Calculated properties

Crystal  Symmetry  Method  Volume [Å³ per atom]  lab value
LaMoC2  P63/mmc  r²SCAN  14.4  -
Pb4GdTe5  C2/m  r²SCAN+rVV10  33.9  -
MnV2O5  Cc  r²SCAN+U  10.5  -
Sr₂NbMoO₆  P2₁/c, no. 14  r²SCAN+rVV10  12.9  -
Li₂ZrS₃  C2/c, no. 15  GGA-PBE  17.9  -
FeB₃O₆  P1̄, no. 2  r²SCAN+U  10.6  -
CaHgZn  P6̄m2, no. 187  r²SCAN  23.2  -
La2NiO3(OH)F  Ama2  r²SCAN+U  12.1  -
Li₂AlCrS₄  P2/c, no. 13  GGA-PBE  15.9  -
Rb₃Ca₂MgBi₃  Cmme, no. 67  r²SCAN+rVV10  39.7  -
Rb₂SnI₆  Fm3̄m, no. 225  HSEsol  42.4  volume 43.36 Å³/atom (diffraction)
VMo₄AlC₄  P3m1, no. 156  r²SCAN  11.3  -